Calculated properties

HSE06 run on Y2MgO4 [Imma, no. 74] finished: formation energy per atom = -3.3 eV atom⁻¹
optB86b-vdW run on Ga2Al2Te3S3 [Cm] finished: cell volume per atom = 24 Å^3/atom
SCAN+rVV10 run on ZnCd2O3 [Cc] (remark: doubtful: it includes the strain energy of another functional's geometry) finished: formation energy per atom = -1.3 eV atom⁻¹
HSE06+D3(BJ) run on silicon phosphide (SiP) [C2/m, no. 12], +3% uniaxial strain along [010] (remark: without LO-TO splitting) finished: top zone-centre optical mode = 568 cm^-1; vs observed: unstrained SiP (Cmc21): highest zone-centre phonon = 554 cm⁻¹ (polarised Raman)
PBEsol+D3(BJ) run on GaAl2P2As [I-4m2] finished: frequency of the lowest Γ-point optical mode (negative values denote imaginary frequencies) = 88.58 cm^-1
rVV10 run on TiZrHfTe3S3 [P1, no. 1] finished: computed electronic band gap = 0.0 eV
HSE12s run on L10 MnPd [P4/mmm], -2.25% uniaxial strain along [110] finished: computed electronic band gap = 0.0 eV
HSE06 run on Mg2SiGe2 [Cm] finished: formation energy per atom = 0.1 eV atom⁻¹
TASK run on SnNa2TeO6 [R3, no. 146] (remark: doubtful) finished: hole effective mass mh* harmonically averaged over directions = 5.649 m₀
PBEsol run on HfO2 [P42/nmc], +2% uniaxial strain along [110] finished: frequency of the lowest Γ-point optical mode (negative values denote imaginary frequencies) = 44.84 cm^-1, one-third of the trace of the high-frequency dielectric tensor = 5.189, directionally averaged long-wavelength refractive index = 2.278; vs observed: unstrained HfO2 (phase not stated): electronic permittivity = 4 (refractive index squared), refractive index = 2.08 (at 480 nm)
r2SCAN run on ZnBeTeSe [Pmc2_1, no. 26] finished: formation energy per atom = -0.6 eV atom⁻¹
PBE0 run on Al5P3As2 [I-4m2] finished: computed electronic band gap = 2.8 eV
G0W0+BSE run on BiN2F5 [Immm, no. 71] finished: binding energy of the lowest zero-momentum exciton = 3.549 eV, lowest optically allowed excitonic transition energy = 4.176 eV, 589 nm refractive index with excitonic contributions included = 1.458
r2SCAN run on InAu4Ag2 [Cm, no. 8] finished: DOS within ~0.4 eV of EF = 0.267 states/eV per atom, max. Γ phonon freq. (computed cell) = 137.7 cm^-1, ΔE_mix vs. C2/m Ag6In and C2/m Au6In = -53.30 meV/atom
HSE06 run on Zr2HfSiO8 [P-42m, no. 111] finished: computed smallest direct gap = 5.551 eV
HSE06 run on Sn2Si2CGe3 [Amm2, no. 38], -1.5% uniaxial strain along [001] finished: cell volume per atom = 21 Å^3/atom
PET-OMAD-S (machine-learned potential) run on Pd2ZrSr [P4/mmm, no. 123] finished: cell volume per atom = 21 Å^3/atom
r2SCAN run on SnTiHfO6 [P312, no. 149], at 3 GPa (remark: without LO-TO splitting) finished: top zone-centre optical mode = 744 cm^-1
WC run on MnPd2In [Fm-3m] finished: DOS within ~0.2 eV of EF = 0.481 states/eV per atom, average band velocity magnitude at EF = 7.018 10⁵ m/s, spin polarisation of the electronic states near the Fermi level = -21.87 %, largest local magnetic moment (spin contribution) = 3.969 Bohr magnetons; vs observed: ordered moment = 4.3 μB (powder, for Mn, neutron diffraction)
LDA run on Sn5GeSi4 [Imm2, no. 44] finished: formation energy per atom = 0.1 eV atom⁻¹
PBEsol+DMFT run on NiMoZrHf [P4mm, no. 99] finished: maximum PM-phase persistent d-shell moment = 0.115 Bohr magnetons, maximum instantaneous local moment of a d shell = 1.725 Bohr magnetons, quasiparticle mass renormalisation = 1.120
PET-MAD-S 1.6 (machine-learned potential) run on NiRh2YB [P4/mmm, no. 123] finished: frequency of the lowest Γ-point optical mode (negative values denote imaginary frequencies) = 73.77 cm^-1
PET-MAD-S 1.6 (machine-learned potential) run on Au2TaMg [Pmmm, no. 47] (remark: without LO-TO splitting) finished: top zone-centre optical mode = 257 cm^-1
r2SCAN run on SnZrO4 [P2_1/c, no. 14] finished: θD from the mean sound velocity = 570.5 K
LDA run on scandium oxysulfide (Sc2O2S) [P-3m1, no. 164] (remark: doubtful: it includes the strain energy of another functional's geometry) finished: formation energy per atom = -3.4 eV atom⁻¹; vs observed: Sc2O2S (hexagonal, P63/mmc): formation enthalpy = -1828 kJ/mol (298 K)
HSE06 run on PTe [I4/mmm, no. 139] finished: DOS within ~0.2 eV of EF = 0.291 states/eV per atom, average band velocity magnitude at EF = 12.46 10⁵ m/s
TM run on ZnPt2Sc3 [P4/mmm, no. 123] finished: formation energy per atom = -0.9 eV atom⁻¹
PBEsol run on In6PSb2As3 [C2, no. 5] finished: cell volume per atom = 30 Å^3/atom
SevenNet-0 (machine-learned potential) run on CuAuIn2Te4 [I-4] finished: cell volume per atom = 33 Å^3/atom
WC+SOC run on Cu3NiSc4 [P4/mmm, no. 123] finished: DOS within ~0.2 eV of EF = 0.753 states/eV per atom
r²SCAN-L run on Ge3Si7 [R3m, no. 160], -0.75% biaxial strain in the (0001) plane finished: cell volume per atom = 21 Å^3/atom
PBEsol run on NiAs-type titanium arsenide, +4.5% shear strain between [11-20] and [1-100] finished: electron-phonon interaction constant lambda = 0.351, electron mean free path at room temperature = 3.643 nm